According to SevenNet-l3i5 (machine-learned potential), Mo₃PdSe₈ (molybdenum palladium selenide) [No. 148] has a G_VRH of 33.31 GPa, an E_Hill of 91.26 GPa, a maximum zone-centre phonon frequency ω_max of the modelled cell of 212.0 cm-1, an energy relative to the composition-weighted average of PdSe₂ and MoSe₂ in their Pbca forms of -19.41 meV/atom, a νH of 0.370 and a longitudinal wave velocity of the polycrystalline aggregate of 4.792 km s⁻¹.

At the TM level, PbHgAg₂STe₃ [No. 8] shows a density of states N(E) averaged over approximately EF ± 0.2 eV of 0.123 states/eV per atom.

At the r2SCAN meta-GGA level, K₂Na₂ZrSe₄ (potassium sodium zirconium selenide) [No. 12] shows an average distance from the Na site to its 6 nearest neighbors of 2.927 Å.

According to TASK, Cs2MoOF5 [I4mm] (-3.6% biaxial strain in the (001) plane, other dimensions held) has a maximum local spin moment of 0.971 Bohr magnetons.

At the HISS level, ordered In₀.₇₅Al₀.₂₅Sb [No. 6] shows a computed VBM–CBM gap of 1.16 eV.

According to GGA-PBEsol, AlSiP [No. 156] (-1.5% biaxial strain in the (0001) plane) has a lowest zone-center optical phonon frequency (negative if imaginary) of 87.34 cm-1, a directionally averaged lattice thermal conductivity κL at 300 K of 70.07 W m-1 K-1, a phonon thermal conductivity perpendicular to the c-axis at 300 K of 72.45 W m-1 K-1, a lattice contribution to the c-axis thermal conductivity at 300 K of 65.31 W m-1 K-1 and an average lattice thermal conductivity of the isotopically pure crystal at 300 K of 70.78 W m-1 K-1.

At the GGA-PBEsol level, Y₄Au₃Li intermetallic [No. 123] shows a volume of 22.9 Å^3/atom.

At the GGA-PBEsol level, Pb₆CdTe₇ (lead cadmium telluride) [No. 139] shows an elastic tensor component C13 of 7.85 GPa, an elastic tensor component C33 of 122.4 GPa, an elastic tensor component C44 of 13.71 GPa, a νH of 0.260, a longitudinal wave velocity of the polycrystalline aggregate of 3.110 km s⁻¹ and a polycrystalline shear wave velocity of 1.770 km s⁻¹.

As measured, unstrained CdSnAs2 (I-42d) has a thermal conductivity of 6 W/(m K) (polycrystal, 98% dense, 295 K, less the electrons' part, steady state and laser flash) and a thermal conductivity of 4 W/(m K) (298 K). According to GGA-PBEsol, CdSnAs₂ (cadmium tin arsenide) [No. 115] (+2.4% biaxial strain in the (001) plane) has a lowest zone-center optical phonon frequency (negative if imaginary) of 40.47 cm-1, a directionally averaged lattice thermal conductivity κL at 300 K of 9.433 W m-1 K-1, a phonon thermal conductivity perpendicular to the c-axis at 300 K of 10.20 W m-1 K-1, a lattice contribution to the c-axis thermal conductivity at 300 K of 7.891 W m-1 K-1 and an average lattice thermal conductivity of the isotopically pure crystal at 300 K of 9.666 W m-1 K-1.

According to optB86b-vdW, Ca₂ScO₃ (calcium scandium oxide) [No. 71] has a computed VBM–CBM gap of 0.00 eV.

According to GGA-PBEsol, Ga₂Au₂SeS₃ [No. 8] has a volume of 23.8 Å^3/atom.

According to GGA-PBEsol, LuNbO₄ (lutetium niobium oxide) [No. 141] (at 6 GPa) has a lowest zone-center optical phonon frequency (negative if imaginary) of 10.19 cm-1, a one-third of the trace of the high-frequency dielectric tensor of 4.285, a long-wavelength refractive index n∞ averaged over polarisation directions of 2.070 and an extraordinary minus ordinary refractive index of 0.157.

According to optPBE-vdW, Cd3Zn2Se2S2Te [Imm2] has a formation enthalpy of -0.65 eV atom⁻¹.

At the PET-OMat-S (machine-learned potential) level, LiRhS₂ (lithium rhodium sulfide) [No. 164] shows a lowest zone-center optical phonon frequency (negative if imaginary) of 168.8 cm-1, a directionally averaged lattice thermal conductivity κL at 300 K of 9.223 W m-1 K-1, a phonon thermal conductivity perpendicular to the c-axis at 300 K of 12.91 W m-1 K-1, a lattice contribution to the c-axis thermal conductivity at 300 K of 1.851 W m-1 K-1 and an average lattice thermal conductivity of the isotopically pure crystal at 300 K of 9.314 W m-1 K-1.

According to GGA-PBEsol, Ba₂TlNbO₆ (barium thallium niobium oxide) [No. 87] (remark: doubtful) has a hole effective mass (harmonic mean over directions) of 0.806 mₑ.

According to G0W0+BSE, BaCaHf₂O₆ (barium calcium hafnium oxide) [No. 44] (on the lattice of SrCaHf2O6) has a 589 nm refractive index with excitonic contributions included of 2.151.